When orthorhombic TiRuSi (#62) is calculated with WC, the computed band gap is 0.00 eV. We ran PBEsol+D3 on orthorhombic CaSi6N8 (#44) and found that its computed band gap is 3.10 eV. When monoclinic Mg2CdZn5O8 (#8) ((001) in-plane biaxial strain of -1%) is calculated with PBEsol, the computed band gap is 0.81 eV. When cubic PbZrO3 is calculated with HSE06, the computed band gap is 3.49 eV. When trigonal MnPt2Co (#156) is calculated with PBEsol (remark: not the ground state), the computed band gap is 0.00 eV. Measurements on GaInO3 (β-Ga2O3 type, C2/m) find a band gap of 3.3 eV (approximate). We ran HSEsol on GaInO3 (R-3) and found that its computed band gap is 3.32 eV. We ran r2SCAN on hexagonal BaSrAu10 (#191) (+1.6% [0001] uniaxial strain) and found that its computed band gap is 0.00 eV. When monoclinic Hf2ZrTiS8 (#10) (+3% [010] uniaxial strain) is calculated with PBE+D3(BJ), the computed band gap is 0.38 eV. When Cr2OTeI2 (Pmm2) is calculated with HSE06, the computed band gap is 0.00 eV. We ran r2SCAN on rhombohedral HfCr4C5 (#166) and found that its computed band gap is 0.00 eV. We ran HSE06 on orthorhombic PbHgSTe (#25) and found that its computed band gap is 0.00 eV. When cubic Zr4CN3 (#221) (at a pressure of 7.5 GPa) is calculated with PBE, the computed band gap is 0.00 eV. In experiments on HfTiO4 (orthorhombic, Pbcn), the optical gap is 3.42 eV (film, annealed, indirect allowed transition, XPS Hf:Ti 0.38:0.62, optical absorption). When orthorhombic HfTiO4 (#47) is calculated with PBE0, the computed band gap is 4.08 eV. When a nanosheet of Ga2SeS is calculated with r2SCAN, the computed band gap is 2.56 eV. Experimentally, PtS (tetragonal, B17, P42/mmc) has a band gap of 0.64 eV (polycrystal, thermal gap, p-type). When cooperite (PtS) (+2% biaxial strain in (001), no Poisson relaxation) is calculated with HSE06@PBE (remark: doubtful: the step to a band edge, which was taken from another method's bands, may not hold here), the computed band gap is 1.56 eV. We ran rSCAN on monoclinic HfTi3Si3Ge (#6) ((010) in-plane biaxial strain of +1.2%) and found that its computed band gap is 0.00 eV. We ran LDA on a nanosheet of CdI2 (+3% in-plane biaxial strain) and found that its computed band gap is 2.48 eV. We ran MS2 on monoclinic Zr2GeSi3 (#5) (lattice fixed to that of Ti2GeSi3) and found that its computed band gap is 0.00 eV. We ran r2SCAN on tetragonal Ag3In4 (#139) (-0.75% [001] uniaxial strain) and found that its computed band gap is 0.00 eV. When orthorhombic Li4TiO4 (#63) (applied [001]–[010] shear of +4.5%) is calculated with HSE06, the computed band gap is 6.40 eV. We ran LDA on orthorhombic IF3 (#36) (applied [001]–[010] shear of +3%) and found that its computed band gap is 1.61 eV. We ran HSE06@PBE on cubic Na3SbS4 (#217) (at a pressure of 1 GPa) and found that its computed band gap is 3.09 eV. When trigonal WMo3S4Se4 (#156) (applied [11-20]–[1-100] shear of +1.8%) is calculated with PBE+D3(BJ), the computed band gap is 0.29 eV. We ran PBE on trigonal Si2GeSn (#156) (at a pressure of 2 GPa) and found that its computed band gap is 0.00 eV. When orthorhombic HgPbO3 (#63) is calculated with PBEsol, the computed band gap is 0.00 eV. We ran PBE0@PBE on GeSiO4 (P21/c) and found that its computed band gap is 5.73 eV. Experimentally, unstrained TiAl (P4/mmm) has a band gap of 0 eV (metallic, no gap). We ran PBEsol on hexagonal TiAl (#187) ((0001) in-plane biaxial strain of +2%) and found that its computed band gap is 0.00 eV. When orthorhombic WMo3S8 (#44) ((010) in-plane biaxial strain of -1%) is calculated with GFN1-xTB (tight binding) (remark: doubtful: it relaxed to a cell whose proportions differ from the given one's by over 8%), the computed band gap is 1.21 eV. When rhombohedral LiNbSe3 (#161) is calculated with PBE, the computed band gap is 0.38 eV. When monoclinic AuIn2Sn2 (#15) (+2.4% [001] uniaxial strain) is calculated with PBE, the computed band gap is 0.00 eV. We ran HSE06 on tetragonal KZn4As3 (#123) and found that its computed band gap is 0.80 eV. We ran PBE on V3C2F (P-4m2) (+1.2% biaxial strain in the (001) plane) and found that its computed band gap is 0.00 eV.